DFT results

| crystal | symmetry | system | experiment | functional | remark | result |
|---|---|---|---|---|---|---|
| hexagonal SrPdO3 | P6_3mc | - | - | r²SCAN+D3(BJ) | - | static permittivity 14.5 |
| tetragonal Ba2Ca2As2O | I4/mmm | - | - | GGA-PBEsol | without LO-TO splitting | top optical phonon 326 cm⁻¹ |
| Ca2SSe | P4/mmm | +1.5% biaxial strain in the (001) plane | - | r²SCAN | - | lattice constant a 4.183 Å; lattice constant c 5.798 Å; density 3.130 g/cm³; mean distance to the nearest neighbour 2.899 Å; shortest distance from Ca to its first shell of neighbours 2.899 Å; longest distance from Ca to its first shell of neighbours 2.958 Å |
| tetragonal Sr2PdH4 | I4/mmm | - | - | SCAN | - | volume 14.9 Å³ per atom |
| tetragonal MgNiO2 | I4_1/amd | - | - | OFR2 | not the ground state | volume 9.1 Å³ per atom |
| tetragonal NiAuSn | I4/mmm | - | - | r²SCAN+rVV10 | - | energy of formation -0.09 eV per atom |
| tetragonal YRu2Ge2 | I4/mmm | - | - | HSE06 | without LO-TO splitting | top optical phonon 306 cm⁻¹ |
| Li2ZnSnS2Se2 | C2 | - | - | r²SCAN | - | energy of formation -1.00 eV per atom |
| orthorhombic ordered ZrMoAl0.75Ga0.25 | Amm2 | (001) plane strained biaxially by +2.4% | - | mBEEF | - | volume 18.5 Å³ per atom |
| monoclinic ordered In0.75Ga0.25As0.5Sb0.5 | C2/m | - | - | HSE06 | - | energy of formation -0.01 eV per atom |
| MgZn3S2SeTe | Pm | - | - | PET-OMat-S (machine-learned potential) | - | transverse speed of sound in a polycrystal 2.346 km/s; elastic Debye temperature 270.4 K |
| chalcopyrite silver indium telluride | - | +0.75% [110] uniaxial strain | - | r²SCAN | - | energy relative to the unstrained cell 0.234 meV/atom; uniaxial stress, positive in tension 0.291 GPa |
| rhombohedral ordered Mg0.4Cd0.2Zn0.4Se | R3m | - | - | PET-OMat-S (machine-learned potential) | - | volume 26.2 Å³ per atom |
| rhombohedral ordered Sr0.5Ca0.5F | R-3m | - | - | HSE06 | - | lowest optical phonon at the zone centre (negative if imaginary) 115.3 cm⁻¹ |
| hexagonal CaCdPH | P6_3mc | - | - | SevenNet-0 (machine-learned potential) | - | lowest optical phonon at the zone centre (negative if imaginary) 55.52 cm⁻¹ |
| TiMoSSe3 | P3m1 | - | - | r²SCAN+D3(BJ) | - | lowest optical phonon at the zone centre (negative if imaginary) 25.62 cm⁻¹ |
| monoclinic ordered Cs1.5Rb0.5PdTe2 | C2 | - | - | optB88-vdW | - | hole mass (harmonic mean over directions) 0.816 m_e |
| orthorhombic V5Ga | Cmmm | - | - | HSE06 | - | elastic Debye temperature 476.2 K |
| orthorhombic ordered RbLiTe0.5Se0.5 | Imma | -1% [001] uniaxial strain | - | HSE06 | - | theoretical band gap 3.10 eV |
| Ba3Sc2Cu2O5S2 | I4/mmm | -2.25% uniaxial strain along [001] | unstrained Ba3Sc2Cu2O5S2 (I4/mmm): band gap = 3.27 eV (powder, diffuse reflectance) | GGA-PBEsol | - | theoretical smallest direct gap 1.569 eV |
| tetragonal WRu3In2 | P4/mmm | - | - | r²SCAN | - | density of states within about 0.2 eV of the Fermi level 0.585 states/eV per atom |
| cubic Zr2MoRu | Fm-3m | - | - | PBEsol+SOC | - | density of states within about 0.2 eV of the Fermi level 1.078 states/eV per atom; mean Fermi velocity 4.408 10⁵ m/s |
| BaLaSi2Ge2 | P-3m1 | - | - | GGA-PBEsol | without LO-TO splitting | top optical phonon 300 cm⁻¹ |
| YGa | Cmcm | - | - | HSE06 | without LO-TO splitting | top optical phonon 208 cm⁻¹ |
| Ga7P2N4Sb | R3m | - | - | GGA-PBEsol | - | volume 15.7 Å³ per atom |
| trigonal SrIrRhO6 | P312 | - | - | LDA | - | theoretical band gap 0.00 eV |
| TiAlO3 | R-3 | +0.5% biaxial strain in the (0001) plane | - | r²SCAN | - | density of states within about 0.2 eV of the Fermi level 0.395 states/eV per atom; spin polarisation near the Fermi level 100 %; largest spin moment on one atom 0.733 μB; energy relative to the unstrained cell 0.693 meV/atom; mean in-plane stress, positive in tension 2.248 GPa |
| orthorhombic Ba2Cu3O5 | Cmmm | - | - | GGA-PBEsol | - | lowest optical phonon at the zone centre (negative if imaginary) 52.79 cm⁻¹ |
| orthorhombic antimony selenide | Pnma | +1% [001] uniaxial strain | unstrained Sb2Se3 (orthorhombic Pbnm, Pnma): highest zone-centre phonon = 213.3 cm⁻¹ (single crystal, Raman spectroscopy) | HSE06+D3 | without LO-TO splitting | top optical phonon 242 cm⁻¹ |
| ZnHgSe2 | Cm | - | - | Stillinger-Weber (force field) | - | elastic Debye temperature 204.4 K |
| orthorhombic Hf2MnN | Cmcm | - | - | r²SCAN | - | volume 15.3 Å³ per atom |
| tetragonal ordered Cd0.2Mg0.8S0.2Se0.8 | I-4m2 | - | - | vdW-DF-cx | doubtful: it includes the strain energy of another functional's geometry | energy of formation -1.20 eV per atom |